GGA-PBEsol gives Ni2Mo2Si3Ge (space group P4mm) an enthalpy of formation of -0.23 eV atom⁻¹.
HSE gives NiZnCl6 (space group R-3) (remark: doubtful: it includes the strain energy of another functional's geometry) an enthalpy of formation of -0.56 eV atom⁻¹.
RPA@PBEsol predicts that CsCl-type IrAl (remark: doubtful: it includes the strain energy of another functional's geometry) has an enthalpy of formation of -0.95 eV atom⁻¹. In the lab, it shows a formation enthalpy of -185.5 kJ/mol (powder, direct synthesis calorimetry).
r²SCAN gives Nb2Zr2CN3 (space group R-3m) an enthalpy of formation of -1.36 eV atom⁻¹.
PET-OMat-S (machine-learned potential) predicts that Hf5IrIn4 (space group P4/mmm) has an enthalpy of formation of -0.31 eV atom⁻¹.
TPSS predicts that Hg3SnSe2Br6 (space group C2/m) (remark: doubtful: it includes the strain energy of another functional's geometry) has an enthalpy of formation of -0.53 eV atom⁻¹.
r²SCAN predicts that Rb3SiH7 (space group P4/mbm) has an enthalpy of formation of -0.25 eV atom⁻¹.
DFT-LDA predicts that SnSi9C2 (space group P3m1) (remark: doubtful: it includes the strain energy of another functional's geometry) has an enthalpy of formation of 0.67 eV atom⁻¹.
DFT-LDA predicts that Li5HF4 (space group R-3m) (remark: doubtful: it includes the strain energy of another functional's geometry) has an enthalpy of formation of -2.65 eV atom⁻¹.
GGA-PBEsol predicts that Al4P3As (space group R3m) has an enthalpy of formation of -0.54 eV atom⁻¹.
r²SCAN predicts that InGa4P4Sb (space group Cm) has an enthalpy of formation of -0.40 eV atom⁻¹.
GGA-PBEsol predicts that Ni2RuTaO6 (space group R3) has an enthalpy of formation of -1.41 eV atom⁻¹.
GGA-PBEsol predicts that MnFePtNi (space group Pmmm) has an enthalpy of formation of -0.17 eV atom⁻¹.
r2SCAN+D3(BJ) predicts that 2H-NbS2 (remark: doubtful: a label or description may not fit the structure that was computed) has an enthalpy of formation of -1.27 eV atom⁻¹. In the lab, NbS2 (phase not stated) shows a formation enthalpy of -356 kJ/mol (298.15 K).
r2SCAN+rVV10 predicts that BaSrAgBi (space group F-43m) has an enthalpy of formation of -0.74 eV atom⁻¹.
PET-MAD-S 1.6 (machine-learned potential) predicts that CdHgZn2S4 (space group I-42m) has an enthalpy of formation of -0.76 eV atom⁻¹.
PET-OMat-S (machine-learned potential) predicts that Sr3Cd2SnGe (space group C2/c) has an enthalpy of formation of -0.47 eV atom⁻¹.
r²SCAN predicts that K2S5 (space group C2/m) has an enthalpy of formation of -0.63 eV atom⁻¹. When K2S5 (P212121) is measured, the formation enthalpy is -469 kJ/mol, or -0.694 eV per atom (at 298 K, from a table of recommended values).
r²SCAN gives Be3CdS4 (space group P-43m) an enthalpy of formation of -1.01 eV atom⁻¹.
r²SCAN predicts that K2AlGaS4 (space group C2) has an enthalpy of formation of -1.33 eV atom⁻¹.
LAK predicts that Cs2AgBr7 (space group I4/mmm) has an enthalpy of formation of -1.13 eV atom⁻¹.
GGA-PBEsol gives LuNi2Si3 (space group I4/mmm) an enthalpy of formation of -0.76 eV atom⁻¹.
DFT-LDA predicts that TiSi3C4 (space group Amm2) (remark: doubtful: it includes the strain energy of another functional's geometry) has an enthalpy of formation of -0.10 eV atom⁻¹.
GGA-PBEsol predicts that VCrIr6 (space group P4/mmm) has an enthalpy of formation of -0.34 eV atom⁻¹.
PET-OMat-S (machine-learned potential) predicts that Co2NiCu (space group P4mm) has an enthalpy of formation of 0.05 eV atom⁻¹.
GGA-PBEsol predicts that BiCuO2 (space group R-3m) has an enthalpy of formation of -0.84 eV atom⁻¹.
rev-vdW-DF2 gives CrMnSe4 (space group C2/m) an enthalpy of formation of -0.46 eV atom⁻¹.
SevenNet-l3i5 (machine-learned potential) gives Cu2AuIn4 (space group C2/m) an enthalpy of formation of -0.07 eV atom⁻¹.
r2SCAN-L gives Co6PdRu (space group Pmm2) an enthalpy of formation of 0.14 eV atom⁻¹.
PET-MAD-S 1.6 (machine-learned potential) predicts that BaMgF2 (space group R-3m) has an enthalpy of formation of -2.87 eV atom⁻¹.
HSE predicts that BaMg2Hg3O6 (space group C2/m) (remark: doubtful: it includes the strain energy of another functional's geometry) has an enthalpy of formation of -1.50 eV atom⁻¹.
optPBE-vdW predicts that Ir3Co4Pt (space group P4mm) has an enthalpy of formation of 0.07 eV atom⁻¹.